- Mg2ZnSe2Te (space group I-4m2): PBEsol bulk modulus 48 GPa
- ScTe (space group P4/nmm): r2SCAN intrinsic resistivity at 300 K 84 μΩ cm
- NbTiGe (space group I4/mmm): r2SCAN density of states within about 0.4 eV of the Fermi energy 0.614 states/eV per atom
- SbAlB2P4 (space group Pm), on the lattice of GaAlB2P4: PBEsol density of states within about 0.2 eV of the Fermi energy 0.294 states/eV per atom
- ordered Cs0.5Rb0.5VN2 (space group F-43m), under uniaxial strain of +2% in the [110] direction: r2SCAN strain energy per atom 2.790 meV/atom, tension-positive uniaxial stress 2.542 GPa
- ordered PbSi0.5Ge2.5 (space group Cm): PET-OMAD-S (machine-learned potential) polycrystalline shear modulus in the Voigt-Reuss-Hill approximation 22.52 GPa, Young's modulus E in the Hill approximation 58.84 GPa, maximum phonon frequency at Γ (simulation cell) 341.7 cm⁻¹, excess enthalpy over a mechanical mixture of C2/m PbSi3 and C2/m PbGe3 3.501 meV/atom, Poisson's ratio νH in the Hill approximation 0.306, longitudinal sound speed in the polycrystalline material 3.575 km s⁻¹
- CaF2 (space group Fm-3m), +2% uniaxial strain along [110], other dimensions held: HISS calculated direct gap Eg,dir 10.71 eV [measured: unstrained CaF2 (Fm-3m): smallest direct gap = 12.1 eV (far-UV reflectance)]
- ordered Sn0.5Si0.5O2 (space group I-4): PBEsol volume per atom 18 Å³ per atom
- Sr2IrCuC (space group P4/mmm): PBEsol basal-plane ρλ 57.41 10⁻¹⁶ Ω m², product of resistivity and electron mean free path along the c direction 7.933 10⁻¹⁶ Ω m², Poisson's ratio νH in the Hill approximation 0.284, longitudinal sound speed in the polycrystalline material 4.234 km s⁻¹, transverse acoustic velocity vT in polycrystalline form 2.324 km s⁻¹, θD from the mean sound velocity 274.7 K
- TiNb2Sb (space group Ama2): HSE06 calculated electronic band gap 0.0 eV
- Al7As5Sb2 (space group R3m), 3 GPa: HSE06 volume per atom 24 Å³ per atom
- Pd4AuSn (space group C2/m), under uniaxial strain of +0.75% in the [001] direction: PBEsol lowest ω_opt(Γ) (< 0 if imaginary) 98.35 cm⁻¹
- ordered Cd0.5Zn0.5S (space group P3m1), (0001)-plane biaxial strain: +2%: r2SCAN lattice parameter a 4.044 Å, lattice parameter c 6.485 Å, ρ_calc 4.373 g/cm³, mean nearest-neighbor separation 2.402 Å, shortest Zn–neighbor distance in the first coordination shell 2.330 Å, distance from Zn to its farthest first-shell neighbor 2.429 Å
- Sr4Sn2SiGe3 (space group Cm): r2SCAN density of states within about 0.4 eV of the Fermi energy 0.338 states/eV per atom, maximum phonon frequency at Γ (simulation cell) 338.1 cm⁻¹, excess enthalpy over a mechanical mixture of Cmmm Sr2SnGe2 and Cmmm Sr2SnSi2 0.314 meV/atom
- Zr6C (space group P-31m): r2SCAN ρ_calc 6.237 g/cm³, mean nearest-neighbor separation 2.280 Å, lattice parameter a 5.717 Å, lattice parameter c 5.261 Å, mean nearest-neighbour (NN) separation for zirconium 2.280 Å
- Sc2As (space group P4/nmm): HSE06 (remark: without LO-TO splitting) highest optical phonon frequency at Γ 317 cm⁻¹